Simulation summary

DFT (LDA) run on Sn6S2SeTe3 (C2/m), (0 1 0) surface, 12.9 Å film finished: valence band maximum below the vacuum level = 4.66 eV
DFT (PBEsol) run on copper tantalum oxide CuTa2O6 (Immm), Li_Cu (site 2 of 2), 1 in 4 finished: net spin magnetization integrated over the cell = 1.905 Bohr magnetons, maximum local spin moment = 0.552 Bohr magnetons
vdW-DF-C09 run on cubic Y2O3 (Ia-3), P_O, 1 in 24 (remark: doubtful) finished: computed largest energy gap near the Fermi level = 1.626 eV; vs expt.: undoped Y2O3 (Ia-3): band gap = 5.6 eV (approximate value)
rMS-RPBEl run on NaRbTeBr6 (P312), (11-20) surface, 14.7 Å film finished: valence band maximum below the vacuum level = 6.01 eV
DFT (LDA) run on molybdenum arsenide MoAs2 (C2/m), (1 1 0) surface, 12.1 Å film finished: WF = 4.95 eV
vdW-DF2 run on beryllium zinc tin arsenide BeZnSn2As4 (I-42m), (1 0 0) surface, 14.4 Å film finished: electron affinity = 4.59 eV
SevenNet-0 (machine-learned potential) run on CsCuAs (C2/m) finished: formation enthalpy = -0.31 eV per atom
DFT (PBEsol) run on Ti6GaN (R-3) finished: K0 = 138 GPa
hybrid DFT (HSE06) run on Sc2HfGa intermetallic (P4/mmm), (1 1 0) surface, 4.5 Å film finished: computed electronic band gap = 0.00 eV
TASK run on Cd3Mg3S4Te2 (P3m1) finished: computed largest energy gap near the Fermi level = 1.320 eV, computed energy of the lowest unoccupied state relative to the highest occupied state = 1.320 eV
DFT (LDA) run on silver cadmium indium selenide AgCd2InSe4 (I-42m), Hg_Ag, 1 in 4 (remark: doubtful: it includes the strain energy of another functional's geometry) finished: ΔE_sub = 0.45 eV
DFT (r2SCAN) run on ferroelectric TaLiO3, Nb_Li, 1 in 8 finished: computed largest energy gap near the Fermi level = 2.828 eV, computed energy of the lowest unoccupied state relative to the highest occupied state = 0.601 eV; vs expt.: undoped TaLiO3 (R3c): band gap = 4.7 eV
rVV10 run on Sn4TaS6Se4 (P3m1), Bi_Sn (site 2 of 4), 1 in 12 finished: N(E) within ~0.4 eV of EF = 0.299 states/eV per atom
r2SCAN+SOC run on Y5Ru4Ga (P4/mmm), neutral Y vacancy (14-fold site), 40-atom cell, from the pure elements (remark: doubtful: it includes the strain energy of another functional's geometry) finished: ΔEf = 3.38 eV
hybrid DFT (HSE06) run on GdBi (Fm-3m), (001) surface, 12.6 Å film finished: computed electronic band gap = 0.00 eV
PET-OMat-S (machine-learned potential) run on MgCN2 (R-3m), Bi substituting for Mg, 1 in 8 finished: ΔE_sub = 4.77 eV
hybrid DFT (HSE06) run on Mn3Pt2Ni5 intermetallic (Pmmm), (1 1 0) surface, 4.2 Å film finished: computed electronic band gap = 0.00 eV
hybrid DFT (HSE06) run on IrCo2NiGa4 intermetallic (R-3m), (10-10) surface, 3.6 Å film finished: computed electronic band gap = 0.00 eV
hybrid DFT (HSE06) run on fergusonite NbLaO4 (C2/c), Sr_La, 1 in 4 finished: computed largest energy gap near the Fermi level = 5.352 eV, computed energy of the lowest unoccupied state relative to the highest occupied state = 0.000 eV, net spin magnetization integrated over the cell = 1 Bohr magnetons, maximum local spin moment = 0.111 Bohr magnetons; vs expt.: NbLaO4 (C2/c): optical gap = 4.35 eV (from a fit that allows for excitons, at an unstated temperature, by diffuse reflectance, on a powder)
SCAN run on NaHF2 (Pnnm), (0 0 1) surface, 5.2 Å film finished: electron affinity = 0.99 eV
vdW-DF3-opt1 run on Mg4Au2Sn intermetallic (R-3m), Mg_Au^0, 28-atom cell finished: N(E) within ~0.4 eV of EF = 0.329 states/eV per atom
DFT (r2SCAN) run on Zr2Hf5C3N4 (Cm), Bi_Zr (next to 3 C and 3 N), 1 in 6 finished: ΔE_sub = 7.25 eV
DFT (PBEsol) run on BaGe3Te2Se2 (Pm) finished: atomic volume = 27.6 Å3/atom
DFT (r2SCAN) run on Ni3Ge4 (C2/m), (001) surface, 9.3 Å film finished: WF = 4.51 eV